Compound	Space group	System	Theory	Remark	Result	observed
PtClBr	-	free-standing 2D crystal, two monolayers stacked with a 180° twist, bromine above platinum	PW91	doubtful	workfunction 5.3 eV	-
Sr2MnWO6	Fm-3m, #225	-	RPBE	doubtful: it includes the strain energy of another functional's geometry	E$_{form}$ -2.2 eV/atom	-
Ag$_{5}$CuInSn	No. 25	1/1 SL	DFT (PBE)	-	E$_{form}$ 0.0 eV/atom	-
CoNiTe$_{4}$	No. 164	1/1 SL	MACE-MPA-0 (machine-learned potential)	-	C$_{44}$ 12.24 GPa	-
ZnCdHg$_{2}$S$_{4}$	No. 6	1/1 SL	DFT (PBE)	doubtful: it includes the strain energy of another functional's geometry	E$_{form}$ -0.4 eV/atom	-
SbSI	No. 62	-	PBE+D3(BJ)	-	volume 29 Å³/atom	volume 29.49 Å³/atom (diffraction)
MgCdZn$_{2}$O$_{4}$	No. 6	2/2 SL	DFT (PBEsol)	-	ρ 5.348 g/cc; mean distance to the closest neighbouring atom 1.994 Å; lattice parameter a 5.770 Å; unit-cell parameter b 3.330 Å; lattice parameter c 10.71 Å; lattice parameter β (conventional cell) 90.39 deg	-
SrNaInHg	No. 123	2/2 SL	DFT (r2SCAN)	-	ρ 6.080 g/cc; mean distance to the closest neighbouring atom 3.333 Å; lattice parameter a 5.513 Å; lattice parameter c 15.31 Å; average distance from In to its 8 nearest neighbors 3.369 Å; average distance from Hg to its 8 nearest neighbors 3.343 Å	-
ordered GaTe$_{0.5}$Se$_{0.5}$	-	free-standing 2D crystal, parallel-stacked bilayer, Te on top of Ga	DFT (LDA)	doubtful	EA 4.8 eV	-
Sb2SeTe2	-	sheet, two layers, turned 180°, Te over Sb	PBE+D3	doubtful	EA 4.9 eV	-
Fe2MnNiB4	Pm	(1,1) superlattice	optB88-vdW	-	net magnetic moment μ 0.4 μB per atom	-
Re$_{6}$GaIr	No. 129	2/2 SL	DFT (PBEsol)	-	volume 14 Å³/atom	-
PtTe	-	free-standing 2D crystal	DFT (r2SCAN)	-	workfunction 4.8 eV	-
AgAuCu$_{2}$Sn$_{2}$	No. 107	1/1 SL	LAK	doubtful: it includes the strain energy of another functional's geometry	E$_{form}$ 0.1 eV/atom	-
PtO2	-	sheet, two layers, turned 180°, O over O	PBE+D3(BJ)	-	EA 5.4 eV	-
CdZn$_{3}$Se$_{2}$Te$_{2}$	No. 156	-	DFT (r2SCAN)	-	E$_{form}$ -0.6 eV/atom	-